Q: What does DFT (PBE) give for a substitutional zinc impurity at the aluminum site (6-fold site) in orthorhombic Al2MgO4 (space group Imma) (1-in-8 replacement)?
A: The total spin magnetic moment of the cell is 1 μB and the maximum local spin moment is 0.128 μB.

Q: What does r²SCAN+rVV10 give for oP10-FeB4 (remark: doubtful: it includes the strain energy of another functional's geometry)?
A: The E_form is -0.1 eV atom⁻¹.

When HfGeO4 (I41/a) is measured, the volume is 10.34 Å³/atom (diffraction).
Q: What does DFT (PBEsol) give for monoclinic HfGeO4 (space group P2/c)?
A: The volume is 12 A^3/atom.

Q: What does r2SCAN meta-GGA give for hexagonal AlBaSi (space group P-6m2)?
A: The DOS near EF (about ±0.4 eV) is 0.478 states/eV per atom.

Task: estimate the AM05 result for monoclinic Ni2CoFe (space group Cm).
Answer: net magnetic moment μ 1.3 μB/atom

Task: estimate the DFT (PBE) result for rhombohedral InGaAsBi (space group R3m).
Answer: lattice parameter a 4.460 angstrom, cell length c 21.82 angstrom, crystallographic density Dx 6.210 g/cm^3, mean nearest-neighbour distance 2.618 angstrom and minimum interatomic distance 2.506 angstrom

Task: estimate the revPBE result for monoclinic Pd3NiFe4B8 (space group Cm).
Answer: volume 9 A^3/atom

Q: What does DFT (PBE) give for the (001) monoclinic Cu3Ni2 surface (space group C2/m) (8.0 Å thick film)?
A: The work function is 4.5 eV.

Task: estimate the DFT (PBEsol) result for rhombohedral B2NP (space group R3m) (remark: doubtful: it includes the strain energy of another functional's geometry).
Answer: E_form -0.4 eV atom⁻¹

Q: What does DFT (PBE) give for the (11-20) trigonal GaBP2 surface (space group P3m1) (8.8 Å thick film)?
A: The electron affinity is 4.3 eV.

Q: What does DFT (PBE) give for a neutral aluminum vacancy in rhombohedral AlScO3 (space group R3c) (supercell of 40 atoms)?
A: The avg. 1NN radial relaxation around the defect (+ outward, − inward) is 0.192 angstrom and the largest host-atom relaxation distance is 0.318 angstrom.

Q: What does DFT (PBE) give for the (001) surface of wolframite InTaO4 (space group P2/c) (10.4 Å film)?
A: The electron affinity is 4.1 eV.